PBE run on Cd2 Pb1 S2 Se1 (P3m1, No. 156) finished: volume = 31 Å³/atom
MACE-MPA-0 (machine-learned potential) run on ordered SnHf0.5Ti0.5O3 (Amm2, No. 38) finished: volume = 14 Å³/atom
MACE-MPA-0+D3(BJ) (machine-learned potential) run on I1 In2 P1 (R3m, No. 160), at 2 GPa finished: volume = 29 Å³/atom
MACE-MPA-0 (machine-learned potential) run on BaMgHfZrO6 (Pmmm) finished: volume = 14 Å³/atom
LDA run on S1 Se1 Si1 (P3m1, No. 156) finished: volume = 19 Å³/atom
rVV10 run on Ga1 N1 (P63/mmc, No. 194), at 1.5 GPa finished: volume = 15 Å³/atom [measured: Ga1 N1 (P63mc) at ambient pressure: volume = 11.52 Å³/atom (diffraction)]
PBEsol run on C1 Cu1 Si1 (F-43m, No. 216) finished: volume = 12 Å³/atom
Tersoff (force field) run on ordered Ge0.7Si0.3 (R3m, No. 160) finished: volume = 22 Å³/atom
PBEsol run on F1 Mg2 Sc1 Se3 (P-6m2, No. 187), +3% biaxial strain in the (0001) plane finished: volume = 19 Å³/atom
PBE run on ZrGeO4 (Cmmm) finished: volume = 11 Å³/atom [measured: ZrGeO4 (I41/a): volume = 10.41 Å³/atom (diffraction)]
PBEsol run on ordered Sc0.75Ga0.25N (P-3m1, No. 164) finished: volume = 13 Å³/atom
PBE run on Zn3Sb2 (Pn-3m), at 4 GPa finished: volume = 24 Å³/atom
PBEsol run on Fe3CoNi3 (Cm) finished: volume = 11 Å³/atom
optB88-vdW run on Mo1 S2 Se2 Ti1 (P3m1, No. 156) finished: volume = 20 Å³/atom
PBEsol run on Ge2 Hf5 Si6 W3 (Pmm2, No. 25) finished: volume = 16 Å³/atom
TPSS run on C3Si (R3m) finished: volume = 8 Å³/atom
rev-vdW-DF2 run on 3R graphite (C) finished: volume = 9 Å³/atom [measured: volume = 8.74 Å³/atom (diffraction)]
LDA run on ordered Sn0.25Ge0.5Si0.25 (Cm, No. 8), Cm order with 50% unlike pairs finished: volume = 24 Å³/atom
MACE-MPA-0 (machine-learned potential) run on tetragonal PbTiO3 (P4mm, No. 99) (remark: doubtful: it relaxed to a cell whose proportions differ from the given one's by over 8%) finished: volume = 14 Å³/atom [measured: volume = 12.66 Å³/atom (90 K, diffraction)]
PBEsol run on ordered Ga0.75Al0.25N (P3m1, No. 156), -2.4% biaxial strain in the (10-10) plane finished: volume = 11 Å³/atom
PBE run on ordered Si0.5Ge0.5 (P3m1, No. 156), +3.6% uniaxial strain along [11-20] finished: volume = 23 Å³/atom
GFN1-xTB (tight binding) run on α-Si3N4 finished: volume = 11 Å³/atom [measured: volume = 10.49 Å³/atom (diffraction)]
MS2 run on WGe2 (I4/mmm) finished: volume = 15 Å³/atom
PBE run on Al1 In2 O6 Sc1 (R3, No. 146) finished: volume = 12 Å³/atom
SevenNet-l3i5 (machine-learned potential) run on ordered Mg0.25Cd0.25Zn0.5O (P1, No. 1), P1 order with 73% unlike pairs finished: volume = 13 Å³/atom
PBE run on Ba3TaTi2O9 (P4/mmm), -1.5% uniaxial strain along [110] finished: volume = 13 Å³/atom
GFN1-xTB (tight binding) run on Ge7 Si5 (R3, No. 146) finished: volume = 23 Å³/atom
MEAM (force field) run on w-AlN, +1.6% uniaxial strain along [0001] finished: volume = 10 Å³/atom [measured: unstrained AlN (P63mc): volume = 10.43 Å³/atom (diffraction)]
PET-OMAD-S (machine-learned potential) run on ordered In0.8Al0.2As (Cm, No. 8), +1.5% uniaxial strain along [010] finished: volume = 27 Å³/atom
PBE run on HgZnPt2F12 (P-1) finished: volume = 14 Å³/atom
PBEsol run on Mo1 V3 W4 Zr2 (Cmm2, No. 35) finished: volume = 16 Å³/atom
LDA run on B11 TiCu finished: volume = 13 Å³/atom [measured: volume = 14.22 Å³/atom (diffraction)]